Within r2SCAN+rVV10, Hf4RuHg in P4/mmm is found to have a density of 14.24 g/cm³, an energy above competing phases of 14 meV/atom, a cohesive energy of 6.07 eV/atom and a states at Fermi level of 0.49 per eV per atom.
the orthorhombic MoB(111) surface was studied in RPBE, where its adsorption energy of H by RPBE equals -0.21 eV.
Y₄Zr₃O₁₂ in P-1 was studied in r2SCAN+rVV10, where its net magnetic moment equals 0.00 μB per atom.
orthorhombic GeSe was studied in HSE06, where its calculated band gap equals 1.38 eV. Experimentally, GeSe (Pnma) has a band gap of 1.08 eV (indirect).
Within HSE (33% exact exchange) defect energies in mass action, CuBr, doped with 10^15.1 cm⁻³ Li, grown at 200 °C with anion share 1 (remark: a lower limit) is found to have a log10 of the solubility per cm³ of 21.50.
SmNi₂P₂ in I4/mmm was studied in r²SCAN, where its density equals 7.62 g/cm³, its energy above competing phases equals -16 meV/atom and its states at Fermi level equals 0.33 per eV per atom.
the RhSbO₄(110) surface in I4₁md was studied in r2SCAN+rVV10, where its surface energy equals 1.84 J/m².
La₂Be₂SiO₇ in P-42₁m was studied in r²SCAN, where its density equals 5.11 g/cm³, its energy above competing phases equals 0 meV/atom and its cohesive energy equals 6.73 eV/atom.
Within PBE, Zr4Al3C6 in R3m is found to have a net magnetic moment of 0.00 μB per atom.
The (001) surface of La2Ir3Al3 in P4/nmm was studied in r²SCAN, where its surface energy equals 0.66 J/m².
Within r²SCAN, ZnPtF₆ in R-3 is found to have a volume of 12.3 Å³ per atom. In the lab, it shows a volume of 12.37 Å³/atom (diffraction).
Within HSE (33% exact exchange) with PBEsol spin-orbit shift, ZnTe:Li,Al with 11% ZnSe ([Li] = 10^20.35 cm⁻³, [Al] = 10^20.2 cm⁻³, growth temperature 1000 °C, anion share 0.8) is found to have an acceptor level of 0.0488 eV.